Calculated properties

Calculations on Sn6In4Zn2Ba7Br2 (R3m) with r2SCAN+rVV10 yield an E_f of -0.92 eV per atom.
With r2SCAN, we obtain for the (10-12) surface of Y4CuAu3Si4 (P63/mmc) a vacuum work function of 3.18 eV.
Calculations on the (001) surface of Ag2CdSnTe2Se2 (Fmm2) with r2SCAN+rVV10 yield a surface energy σ of 0.33 J m-2.
With r2SCAN, we obtain for monoclinic CoGe an E_f of -0.05 eV per atom.
Calculations on ZnCuHf2Ge2 (Pmc2_1) with r2SCAN yield an E_f of -0.49 eV per atom.
With r2SCAN+rVV10, we obtain for La3SiBr2 (I4/mmm) an E_f of -1.36 eV per atom.
With r2SCAN, we obtain for Co5Ga4Bi2 (C2/m) a V/N of 15.9 Å3/atom.
With r2SCAN+rVV10, we obtain for Er2TeSe2 (Immm) a V/N of 30.6 Å3/atom.
Calculations on VTa2LaO9 (Pna2_1) with HSE06 yield a calculated Eg^dir of 3.44 eV.
Experiment gives Mo3La2O12 (C2/c) a band gap of 3.6 eV (crystalline Mo3La2O12 with isolated MoO4 tetrahedra, powder, diffuse reflectance). With HSE06, we obtain for Mo3La2O12 (C2/c) a calculated Eg^dir of 5.10 eV.
With HSE06+D3, we obtain for P2O3 (P-1) a calculated E_gap of 1.82 eV.
With r2SCAN, we obtain for SnAlGaMgN4 (I-4) a mass density of 5.00 g/cm³, a formation energy with respect to competing phases of 35 meV atom⁻¹ and an E_coh of 4.61 eV per atom.